Calculated properties

Calculations on CsCl-type LuAu with r2SCAN (remark: without LO-TO splitting) yield an ω_max(Γ) of 87 cm⁻¹.
Calculations on anatase (titanium(IV) oxide) (under 1.5 GPa pressure) with LDA (remark: without LO-TO splitting) yield an ω_max(Γ) of 654 cm⁻¹. As measured, TiO2 (anatase, I41/amd) at ambient pressure has a highest zone-centre phonon of 639 cm⁻¹ (powder, Raman).
With PBEsol, we obtain for strontium zinc antimonide (SrZn2Sb2) (P-3m1) (remark: without LO-TO splitting) an ω_max(Γ) of 173 cm⁻¹.
Calculations on TaSiC2 (P-4m2) with PBEsol (remark: without LO-TO splitting) yield an ω_max(Γ) of 725 cm⁻¹.
With r2SCAN, we obtain for alpha-ditantalum carbide (-1.2% (0001) biaxial strain) (remark: without LO-TO splitting) an ω_max(Γ) of 672 cm⁻¹.
Calculations on Cd3S2Se (I-4m2) with PBEsol (remark: without LO-TO splitting) yield an ω_max(Γ) of 280 cm⁻¹.
With PBEsol, we obtain for B2 YRh (remark: without LO-TO splitting) an ω_max(Γ) of 146 cm⁻¹.
Calculations on the Ti-Ru-Ir-Al compound TiRuIrAl (F-43m) with PET-OMAD-S (machine-learned potential) (remark: without LO-TO splitting) yield an ω_max(Γ) of 324 cm⁻¹.